Calculated properties

When tetragonal TaTiSi₂As₂ [P4mm, No. 99] is calculated with r2SCAN+SOC, the electronic density of states near the Fermi level (within about 0.2 eV) is 0.258 states/eV per atom.
When δ-niobium mononitride is calculated with rev-vdW-DF2, the computed band gap is 0.00 eV. Measurements on it find a band gap of 0 eV (a metal, no gap).
We ran PET-OMat-S (machine-learned potential) on Zr2Ru3Si [R-3m] and found that its bulk modulus B_0 is 184 GPa.
We ran PBEsol+D3(BJ) on tetragonal Ca₆MgCd₃Ga₂ [I4mm, No. 107] and found that its electronic density of states near the Fermi level (within about 0.4 eV) is 0.626 states/eV per atom.
We ran HSE06+D3(BJ) on GeS2 [P42/nmc] (+1.2% shear strain between [100] and [001]) and found that its computed band gap is 2.37 eV. In the lab, unstrained GeS2 (amorphous) shows an optical gap of 3.07 eV (298 K, Tauc gap).
When tetragonal Sb₄AlNAs₄ [I4̄, No. 82] (under uniaxial strain of +1% in the [110] direction, other dimensions fixed) is calculated with PET-OMAD-S (machine-learned potential), the lowest zone-center optical phonon frequency (negative if imaginary) is 45.91 1/cm.
When tetragonal BeCu₂SiTe₄ [I4̄2m, No. 121] is calculated with HSE06, the lowest zone-center optical phonon frequency (negative if imaginary) is 68.99 1/cm.
We ran GFN1-xTB (tight binding) on trigonal Al₂PAs [P3m1, No. 156] (-2.4% biaxial strain parallel to (0001)) and found that its cell volume per atom is 20.7 A^3/atom.